| crystal | space group | system | functional | remark | net spin moment [μB per atom] | measured |
|---|---|---|---|---|---|---|
| monoclinic FeC₂N₂Se₂ | C2/m, No. 12 | - | HSE | not the ground state | 0.57 | - |
| cubic VFeCoGa | F-43m, No. 216 | (001)-plane biaxial strain: -0.8% | r²SCAN | - | 0.26 | - |
| Mn3FeRu2Ni3Ga3 | Imm2 | - | r²SCAN | - | 1.03 | - |
| orthorhombic MnO (manganous oxide) | Cmc2₁, No. 36 | - | LDA+U | - | 0.00 | - |
| cubic Co₃NiFe₄ | Im-3m, No. 229 | - | GGA-PBEsol | - | 2.08 | - |
| rhombohedral ZnMnF₆ | R-3, No. 148 | - | MVS | - | 0.38 | saturation moment per atom 0.359 μB (LiSbF6 type, 4.2 K, magnetization vs 1/H) |
| L12 FePt₃ | - | uniaxial strain ε = -1.5% along [110] | mBEEF | not the ground state | 1.10 | unstrained Fe0.25Pt0.75 (alloy, Fm-3m): saturation moment per atom 0.94 μB (4.2 K, magnetization) |
| Ni9In2Sb | P-3m1 | - | BEEF-vdW | - | 0.06 | - |
| tetragonal La₂CoIrGe₂ | P-4m2, No. 115 | - | GGA-PBEsol | - | 0.05 | - |
| tetragonal Ti₂CoH₂ | I4/mmm, No. 139 | - | WC | - | 0.17 | - |
| cubic MnCo₂Sn | Fm-3m, No. 225 | - | r²SCAN+rVV10 | - | 1.30 | saturation moment per atom 1.27 μB |
| CoCu5 | C2/m | - | r²SCAN | - | 0.31 | - |
| cubic TiMn₂Ga | Fm-3m, No. 225 | keeping the WMn₂Ga lattice | GGA-PBEsol | - | 0.73 | - |
| tetragonal CrRh₂Sn | I4/mmm, No. 139 | +2% [110] uniaxial strain, lateral dimensions fixed | GGA-PBEsol | - | 0.00 | - |
| tetragonal K₂MnCl₄Br₂ | I4/mmm, No. 139 | (001)-plane biaxial strain: -1.2% | DD-r²SCANH | - | 0.33 | - |
| tetragonal Cu₂MnSiSe₄ | I-42m, No. 121 | (001)-plane biaxial strain: +1.6% | r²SCAN+rVV10 | - | 0.62 | - |
| rhombohedral Ir₃Ni | R-3m, No. 166 | - | LDA | - | 0.00 | - |
| MnCu | P4/mmm | - | WC | - | 0.00 | - |
| tetragonal CdMnSn | P4/nmm, No. 129 | - | r²SCAN | not the ground state | 0.00 | - |
| orthorhombic V₂Al₃Zn₃ | C222, No. 21 | - | GGA-PBEsol | - | 0.04 | - |
| NiSnF6 | R-3 | - | GGA-PBEsol | - | 0.25 | - |
| L12 PtNi₃ | - | (001)-plane biaxial strain: +1.5% | LDA | - | 0.58 | unstrained PtNi3 (Cu3Au type (L1_2), ordered, Pm-3m): saturation moment per atom 0.38 μB (annealed, ordered; extrapolated to 0 K) |
| GdScO3 | Pnma | +1% uniaxial strain along [100] | GGA-PBEsol | - | 1.40 | - |
| MgMnC2O6 | R-3 | -1.5% biaxial strain in the (10-10) plane | M08-SO | - | 0.50 | - |
| Ni5Al | Cmmm | - | LDA | - | 0.20 | - |
| thortveitite-type chromium(II) pyrophosphate | - | - | rev-vdW-DF2+U | not the ground state | 0.73 | - |
| hexagonal TaVGe | P-62m, No. 189 | - | r²SCAN | - | 0.42 | - |
| tetragonal Fe₆TlGe | P4/mmm, No. 123 | - | AM05 | - | 1.73 | - |
| rhombohedral CoPt | R-3m, No. 166 | - | GGA-PBEsol | - | 1.03 | CoPt (CuAu type, P4/mmm): saturation moment per atom 1 μB (0 K, ordered state) |
| tetragonal NiZn₄Cu₂ | I4/mmm, No. 139 | keeping the NiAu₄Cu₂ lattice | vdW-DF-cx | - | 0.00 | - |
| rhombohedral MnHfF₆ | R-3, No. 148 | keeping the MnTiF₆ lattice | r²SCAN | - | 0.62 | - |
| cubic NbVMn₂ | Fm-3m, No. 225 | keeping the NbVMo₂ lattice | r²SCAN | doubtful | 0.35 | - |